Calculated properties

## 3R-TaS2 (space group R3m), sheet, 3 layers
WC results
density of states N(E) averaged over approximately E_F ± 0.2 eV: 0.732 states/eV per atom

## InGaN2 (0 1 0) surface (space group Cm, no. 8), film thickness 5.0 Å
PBEsol results
mean nearest-neighbour distance: 1.947 angstrom
z_max − z_min of the slab's atomic positions: 3.616 angstrom
separation of the closest pair of atoms: 1.856 angstrom

## CoNiCu4 (space group R-3m), neutral Ni-on-Co antisite, 24-atom cell, from the pure elements
PET-OMat-S (machine-learned potential) results
formation energy: -0.66 eV

## SrCuNiAs2 (1 0 0) surface (space group I-4m2, no. 119), film thickness 4.1 Å
LDA results
remark: doubtful: it includes the strain energy of another functional's geometry
surface energy γ: 0.98 J m-2

## Ir4ZnAlB4 (space group C2/m, no. 12)
PET-OMat-S (machine-learned potential) results
remark: doubtful: it relaxed to a cell whose proportions differ from the given one's by over 8%
B_0: 213 GPa

## cubic diamond (carbon), P substitutional (PC), 1 out of 54
PBE results
ΔE_sub: 6.51 eV

## PdPtS2 (space group P2/m), (100) surface, 15.3 Å film
HSEsol results
remark: doubtful: the step to a band edge, which was taken from another method's bands, may not hold here
conduction band minimum below the vacuum level: 5.17 eV

## CoCu (11-20) surface (space group P-6m2, no. 187), film thickness 8.6 Å
PW91 results
remark: doubtful: it includes the strain energy of another functional's geometry
surface energy γ: 1.89 J m-2

## NiTeSe (space group P3m1, no. 156), Co incorporated on the Ni sublattice (CoNi), 1 out of 9
r²SCAN+rVV10 results
ΔE_sub: 0.05 eV

## Bi2Sb4Se6Te3 (space group C2/m, no. 12), two-dimensional (2D) nanosheet, 1L
PBEsol+D3(BJ) results
computed lowest direct bandgap: 1.103 eV

## HfO2 (space group P42/nmc), (100) surface, 8.9 Å film
LDA results
conduction band minimum below the vacuum level: 2.28 eV
experiment: HfO2 (phase not stated): electron affinity 2.7 eV

## indium oxide (space group C2/m, no. 12)
HSE06@PBE results
computed lowest direct bandgap: 2.498 eV
experiment: In2O3 (cubic bixbyite, Ia-3): band gap 2.9 eV

## TiSn3S4Te3Se (space group Cm, no. 8)
TPSS results
remark: doubtful: it includes the strain energy of another functional's geometry
formation energy per atom: -0.47 eV/atom

## Re2SiGe (0 0 1) surface (space group P2_1, no. 4), film thickness 9.7 Å
r²SCAN results
work function φ: 4.71 eV

## GaAl2Sb2As (1 0 0) surface (space group Imm2, no. 44), film thickness 8.6 Å
HSE06@PBE results
computed lowest direct bandgap: 1.707 eV

## BiSbTe3 (space group P2/m, no. 10), two-dimensional (2D) nanosheet, layer count 2
optB88-vdW results
computed lowest direct bandgap: 0.493 eV

## TiMoC (space group P3m1, no. 156)
vdW-DF results
density of states N(E) averaged over approximately E_F ± 0.4 eV: 0.607 states/eV per atom

## BeCd4Se2Te3 (0 1 0) surface (space group Cm, no. 8), film thickness 6.5 Å
r²SCAN results
mean nearest-neighbour distance: 2.534 angstrom
z_max − z_min of the slab's atomic positions: 5.052 angstrom
separation of the closest pair of atoms: 2.136 angstrom

## Ni2Au3Al3 (1 1 0) surface (space group P4mm, no. 99), film thickness 11.5 Å
r²SCAN results
surface energy γ: 0.98 J m-2

## ZrN (space group P63/mmc), (10-10) surface, 11.0 Å film
r²SCAN results
density of states N(E) averaged over approximately E_F ± 0.2 eV: 0.377 states/eV per atom

## In2GaPAs2 (0 1 0) surface (space group Cm, no. 8), film thickness 4.2 Å
WC results
computed bandgap energy: 1.66 eV

## Sc3InAlN5 (space group I4mm, no. 107)
LDA results
remark: doubtful: the gap is so narrow that the bands may be inverted
hole eff. mass (directional harmonic avg.): 0.336 mₑ

## manganese phosphide (space group Pnma, no. 62)
r²SCAN results
density of states N(E) averaged over approximately E_F ± 0.2 eV: 0.433 states/eV per atom
spin polarization P close to the Fermi level: -52.43 %
highest spin magnetic moment among all atomic sites: 1.618 μ_B
experiment: ordered moment 1.3 μB (for Mn)

## InAlTe3 (space group R-3)
PBEsol results
remark: doubtful
density of states N(E) averaged over approximately E_F ± 0.2 eV: 0.023 states/eV per atom

## In3P2Sb (space group P3m1, no. 156), Sn incorporated on the Sb sublattice (SnSb), 1 out of 4
PBEsol results
a: 4.270 angstrom
unit-cell edge length c: 10.72 angstrom
average distance from the dopant site to its 4 nearest neighbors: 2.748 angstrom
per-atom volume change ΔV/V_0: -0.407 %

## zinc blende ZnS (1 1 0) surface (space group F-43m, no. 216), film thickness 5.7 Å
PBE0@PBE results
conduction band minimum below the vacuum level: 2.93 eV
experiment: electron affinity 3.8 eV ((110) face, photoemission ionisation energy minus band gap)

## CdGeBr6 (space group R3, no. 146), two-dimensional (2D) nanosheet, 1L
r²SCAN+D3(BJ) results
cleaving energy: 0.19 J m-2

## AgAuY2O4 (space group P-6m2, no. 187), Sn incorporated on the Y sublattice (SnY), 1 out of 8
PW91 results
remark: doubtful: it includes the strain energy of another functional's geometry
ΔE_sub: 6.16 eV

## wurtzite InN (space group P63mc), (10-10) surface, 9.2 Å film
PBE+D3 results
surface energy γ: 1.41 J m-2

## wurtzite gallium nitride (space group P6_3mc, no. 186), Fe incorporated on the Ga sublattice (FeGa), 1 out of 24
r²SCAN results
ΔE_sub: 1.61 eV

## Ca8BiSb3O2 (space group Amm2, no. 38)
r²SCAN results
mean separation ⟨d⟩ between bismuth and its 9 closest neighbors: 3.323 angstrom

## SnGe3Si2N8 (space group Pm, no. 6), neutral vacant N site (VN) (site 5 of 8), 28-atom cell, chemical potentials of the pure elements
PET-OMat-S (machine-learned potential) results
formation energy: 4.67 eV